First-principles data

r²SCAN gives α-Ga2O3 (R-3c) (-2% uniaxial strain along [0001]) a theoretical band gap of 3.51 eV. Experiment gives unstrained Ga2O3 (α, corundum, R-3c) a band gap of 5.1 eV.
GGA-PBEsol predicts that BaAlGeH (P3m1) (-1.5% uniaxial strain along [0001]) has a theoretical band gap of 0.63 eV.
HSE gives Li3VO4 (lithium orthovanadate) (Pnma) a theoretical band gap of 5.59 eV. In experiments on Li3VO4 (Pmn21), the optical gap is 3.87 eV (single crystal, UV-visible transmission edge).
HSE06@PBE gives M'-type yttrium tantalate (+1.6% biaxial strain in the (001) plane, other dimensions held) a theoretical band gap of 5.99 eV. In the lab, unstrained YTaO4 (P2/c) shows a band gap of 5.1 eV (powder, absorption edge and luminescence excitation).
LDA predicts that MoAg (P4/mmm) has a theoretical band gap of 0.00 eV.
HSE03 predicts that a 2D sheet of TiSnSe4 has a theoretical band gap of 0.00 eV.
PBEsol+SOC predicts that Ga4N3As (P3m1) has a theoretical band gap of 0.00 eV.
HSE06@PBE gives SiGe5N8 (Pm) a theoretical band gap of 4.12 eV.
PW91 predicts that Cs2InBiBrCl5 (I4mm) has a theoretical band gap of 1.39 eV.
r²SCAN gives KScHf2O6 (Amm2) (at 10 GPa) a theoretical band gap of 4.01 eV.
rev-vdW-DF2 gives Rb4PtPdF12 (R-3m) (-0.8% biaxial strain in the (0001) plane) a theoretical band gap of 1.58 eV.
GW (G0W0@PBE) predicts that h-BN (P63/mmc) has a theoretical band gap of 5.08 eV. Experiment gives BN (P63/mmc) a band gap of 6.4 eV (hexagonal, approximate).